First-principles data

Al5 Ni3 (P4/mmm, tetragonal), neutral hydrogen interstitial, 32-atom simulation cell, Al-rich chemical potentials | optB88-vdW (remark: doubtful: it includes the strain energy of another functional's geometry) | E_form 0.91 eV
(10-10) wurtzite InN surface (P63mc, hexagonal), 12.4-Å-thick slab | MS2 | calculated bandgap 0.25 eV; vs measured: bulk InN (P63mc): band gap = 0.7 eV (photoluminescence)
Al2 As1 Ga1 P2 (P3m1, trigonal), mercury on the aluminum site (next to 3 As and 1 P), site fraction 1/8 | PBEsol | cell parameter a 3.903 Å | c 9.741 Å | average distance from the impurity site to the 4 nearest atoms 2.562 Å | volume change per atom 1.328 %
(100) orthorhombic MgSiN2 surface (Pna21, orthorhombic), 10.6-Å-thick slab | PBEsol | surface energy γ 2.04 J m-2
(10-10) wurtzite InSb surface (P63mc, hexagonal), 4.0-Å-thick slab | PW91 | calculated bandgap 1.21 eV; vs measured: bulk InSb (ZnS type, F-43m): band gap = 0.17 eV (298 K)
Pt1 S2 (P-3m1, trigonal) | PBE+D3(BJ) | atomic volume 17.3 Å3/atom; vs measured: volume = 18.26 Å³/atom (diffraction)
Fe2GeSi (P21), (100) surface, 4.6 Å film | PBE | calculated bandgap 0.00 eV
(100) Al2 Cu1 Ti1 surface (Pmn21, orthorhombic), 8.2-Å-thick slab | LDA | surface energy γ 1.88 J m-2
SnHf2SiO8 (Imm2) | PBE | mean bond length at the Hf site for 4-fold coordination 2.078 Å
Cd5 S4 Se4 Zn3 (Cm, monoclinic) | PBEsol | calculated widest band gap in the vicinity of the Fermi level 0.684 eV | calculated E_LUMO − E_HOMO 0.684 eV
InGa3O6 (R3) | PBE | directionally averaged hole effective mass (harmonic mean) 1.586 m_e | max. Γ phonon freq. (computed cell) 622.9 cm^-1 | excess enthalpy over a mechanical mixture of R-3c In2O3 and R-3c Ga2O3 21.54 meV/atom
Hf1 S1 Se1 (P3m1, trigonal) | HSE06 | calculated minimum direct band gap 2.388 eV
Co1 Mn1 Sn2 (Fm-3m, cubic) | LDA (VWN) (remark: not the ground state) | density of states within about 0.4 eV of the Fermi energy 1.306 states/eV per atom | spin polarisation of the electronic states near the Fermi level -27.06 % | maximum spin magnetic moment on a single atom 2.170 μ_B
(100) O4 Ta1 Y1 surface (I-4m2, tetragonal), 4.0-Å-thick slab | HSE06@PBE | EA 2.21 eV
Al3 Cu1 Hf2 (R-3m, rhombohedral) | PBE | cell parameter a 5.273 Å | c 12.47 Å
ilmenite NiTiO3 (R-3), neutral Ni interstitial, 40-atom cell, from the pure elements | PBE (remark: doubtful) | E_form 2.60 eV
Nb2 S4 Se4 Sn1 W1 (Pmm2, orthorhombic) | LDA | density of states within about 0.4 eV of the Fermi energy 0.457 states/eV per atom
(10-10) NiAs-type SnCu surface, 10.7-Å-thick slab | LDA | density of states within about 0.2 eV of the Fermi energy 0.484 states/eV per atom
(100) C1 Si3 surface (Pmn21, orthorhombic), 6.7-Å-thick slab | r2SCAN | calculated minimum direct band gap 0.585 eV
Zr4CN3 (P4/mmm), neutral N vacancy (site 2 of 2), under +2.4% of biaxial strain in the (001) plane, 32-atom cell | r2SCAN | density of states within about 0.4 eV of the Fermi energy 0.305 states/eV per atom
(11-20) Al1 As4 Ga3 surface (P3m1, trigonal), 4.0-Å-thick slab | HSE06@PBE | EA 3.43 eV
InAlBr4 (P-1) | rev-vdW-DF2 | atomic volume 29.6 Å3/atom
(010) Ge1 Si5 W3 surface (Fmm2, orthorhombic), 20.5-Å-thick slab | optB86b-vdW (remark: doubtful: it includes the strain energy of another functional's geometry) | surface energy γ 2.66 J m-2
Al4 As3 Sb1 (P-43m, cubic), selenium on the antimony site, site fraction 1/4 | r2SCAN | substitutional energy -0.38 eV
(100) Ag1 F6 Pd1 Rb2 surface (I4/mmm, tetragonal), 12.2-Å-thick slab | r2SCAN | vacuum work function 5.40 eV
(100) B1 C1 Ti2 surface (P21/m, monoclinic), 4.4-Å-thick slab | PET-OMat-S (machine-learned potential) | surface energy γ 1.59 J m-2
Ge1 Sn1 (P-3m1, trigonal), antimony on the germanium site, site fraction 1/18 | r2SCAN+SOC (remark: doubtful: it includes the strain energy of another functional's geometry) | substitutional energy 0.17 eV
Al8 Mo1 Ti3 (Imm2, orthorhombic), neutral aluminum-site vacancy (site 1 of 8), 24 atoms/cell | r2SCAN | average outward breathing displacement of the defect's nearest neighbours -0.045 Å | maximum host-atom displacement 0.090 Å
Ba1 F4 Pd1 (I4/mcm, tetragonal), neutral hydrogen interstitial, 24-atom supercell, elemental reference states | PW91 | E_form 0.17 eV
In2Ga3As5 (R3m), (11-20) surface, 8.4 Å film | PBE | EA 3.99 eV
Al4 As1 P1 Sb2 (Cm, monoclinic) | revPBE+D3 | formation energy -0.35 eV atom⁻¹
(001) Ge1 Si1 Ti1 surface (C2/c, monoclinic), 4.4-Å-thick slab | MACE-MPA-0 (machine-learned potential) | surface energy γ 1.47 J m-2